DFT-HSE06 predicts that a neutral As-site vacancy in MgRuAs (space group Pnma) (24-atom cell, chemical potentials of the pure elements) (remark: doubtful: it includes the strain energy of another functional's geometry) has a formation energy E_f of 3.01 eV.
DFT-r2SCAN gives P substituting for O (site 1 of 3) in WAlO4 (space group C2/m) (4.17% P) a total spin magnetic moment of the cell of 1 Bohr magnetons and a largest on-site spin moment of 0.283 Bohr magnetons.
OFR2 gives N at the Se position in Nb5Se4 (space group I4/m) (1-in-12 replacement) a near-Fermi-level density of states (DOS, window half-width ≈ 0.4 eV) of 0.529 states/eV per atom.
DFT (LDA) predicts that a SnTe5(1 0 0) slab (space group P2/m) (16.4 Å thick) (remark: doubtful: it includes the strain energy of another functional's geometry) has a surface energy γ of 0.41 J/m^2.
r2SCAN+rVV10 gives an Al5P3Sb2(1 0 0) slab (space group Imm2) (6.1 Å thick) a conduction band minimum below the vacuum level of 5.07 eV.
DFT (LDA) predicts that P at the O position in alpha-PbO2-type tin(IV) oxide (1-in-16 replacement) (remark: doubtful: it includes the strain energy of another functional's geometry) has a substitutional energy of 5.40 eV.
DFT-HSE06 gives In5P3As2 (space group C2) a calculated minimum direct band gap of 0.961 eV and a directionally averaged hole effective mass (harmonic mean) of 0.136 m_0. Experiment gives In5P3As2 (alloy, F-43m) a band gap of 0.93 eV (film, 4 K, photoluminescence).
AM05 gives a SrPtZn(11-20) slab (space group P6_3/mmc) (8.7 Å thick) an electron work function of 2.41 eV.
WC predicts that a (010) film of TaRu (about 10 Å thick) has an electron work function of 4.25 eV.
DFT-HSE06 predicts that B5N4P (space group I-4) has a calculated band gap Eg of 4.27 eV.
DFT-HSE06 predicts that a slab cut parallel to the (110) plane of lanthanum monoantimonide (LaSb) (thickness ~15 Å, Gd replacing the outermost La atoms) has an electron work function of 3.74 eV.
rVV10 gives an InAl2P3(0 1 0) slab (space group Cc) (17.8 Å thick) a calculated minimum direct band gap of 1.701 eV.
WC gives Fe6CoPt (space group Pmmm) a near-Fermi-level density of states (DOS, window half-width ≈ 0.4 eV) of 0.779 states/eV per atom, a spin polarization P close to the Fermi level of -40.67 % and a largest on-site spin moment of 2.781 Bohr magnetons.
DFT-PBEsol predicts that Cd at the In position (site 2 of 3) in Pt3In2 (space group P6_3/mmc) (1-in-16 replacement) (remark: doubtful) has a substitutional energy of 0.74 eV.
DFT (LDA) predicts that WMo3Se4Te4 (space group Cm) has a calculated minimum direct band gap of 1.165 eV.
HSE06+D3(BJ) predicts that a neutral Se-site vacancy in Sb2SeTe2 (space group P2_1/m) (40-atom cell, chemical potentials of the pure elements) (remark: doubtful: it includes the strain energy of another functional's geometry) has a formation energy E_f of 1.86 eV.
HSEsol+SOC gives the (110) surface of Pb5S3Se2 (space group C2/m) (8.0 Å film) an ionization potential of 5.02 eV.
SevenNet-0 (machine-learned potential) gives lutetium disilicate (Lu2Si2O7) (space group P4_32_12) a ΔHf of -3.30 eV atom⁻¹.
optB88-vdW gives a BaCa3Pd(10-10) slab (space group P6_3/mmc) (14.1 Å thick) a calculated band gap Eg of 0.00 eV.
DFT-HSE06 predicts that Hg substituting for Al (next to 5 Al and 6 Cu) in eta2-AlCu (space group C2/m) (1 in 15) has a near-Fermi-level density of states (DOS, window half-width ≈ 0.4 eV) of 0.165 states/eV per atom.
MACE-MPA-0 (machine-learned potential) gives the (11-20) surface of Ca2MgO3 (space group P-3m1) (8.1 Å film) a surface energy γ of 1.43 J/m^2.
PBEsol+DMFT gives Mn at the Nb position in Hf2Ta3Nb2C7 (space group R-3m) (Mn doping level: 16.7%) a long-time d-shell moment in the paramagnet (maximum over sites) of 2.247 Bohr magnetons and a largest equal-time local magnetic moment of any d shell of 2.741 Bohr magnetons.
HISS+SOC predicts that a SrZnBiSb(1 0 0) slab (space group I4/mmm) (9.0 Å thick) (remark: doubtful: it includes the strain energy of another functional's geometry) has a surface energy γ of 0.49 J/m^2.
PET-OMat-S (machine-learned potential) predicts that Hf2AlB6 (space group P6/mmm) has a V/N of 9.5 Å³ per atom.